{"formula": "Bi2Sr3Ba3N2", "sg": "P6_3/mmc", "xc": "r2SCAN+rVV10", "volume [Å³ per atom]": 31}
{"formula": "Cr3SrO4", "sg": "Pm-3n", "xc": "DFT (r2SCAN)", "volume [Å³ per atom]": 12}
{"formula": "Al3In3SiS8", "sg": "P222", "case": "nonmagnetic calculation", "xc": "r2SCAN+rVV10", "volume [Å³ per atom]": 23}
{"formula": "SnCs4Se4", "sg": "Pnma", "xc": "DFT (r2SCAN)", "volume [Å³ per atom]": 44}
{"formula": "Al7Hf2NaSi", "sg": "P4/nmm", "xc": "DFT (r2SCAN)", "volume [Å³ per atom]": 18}
{"formula": "Pd3Cs2Se4", "sg": "Fmmm", "xc": "r2SCANh", "volume [Å³ per atom]": 29}
{"formula": "SnSrTe2", "sg": "Fd-3m", "xc": "HSEsol", "volume [Å³ per atom]": 34}
{"formula": "Sr6YPd17", "sg": "R3m", "xc": "DFT (r2SCAN)", "volume [Å³ per atom]": 20}
{"formula": "ordered CdTe0.75Se0.25", "sg": "Pmm2", "xc": "r2SCAN+rVV10", "volume [Å³ per atom]": 33}
{"formula": "SrFeO3", "sg": "R3m", "xc": "r2SCAN+U", "volume [Å³ per atom]": 12}
{"formula": "PtLu6Cl10", "sg": "P-1", "xc": "r2SCAN+rVV10", "volume [Å³ per atom]": 26}
{"formula": "MnLuB2", "sg": "Pnma", "xc": "DFT (r2SCAN)", "volume [Å³ per atom]": 12}
{"formula": "As2O5Te", "sg": "C2/c", "xc": "DFT (r2SCAN)", "volume [Å³ per atom]": 18}
{"formula": "NiUSi2", "sg": "Cmcm", "xc": "DFT (r2SCAN)", "volume [Å³ per atom]": 16}
{"formula": "WNb5Li6OF35", "sg": "P1", "xc": "optB86b-vdW", "volume [Å³ per atom]": 12}
{"formula": "AlF3", "sg": "Fd-3m", "xc": "DFT (r2SCAN)", "volume [Å³ per atom]": 14, "experimental value": "AlF3 (R-3c): volume 10.90 Å³/atom (diffraction)"}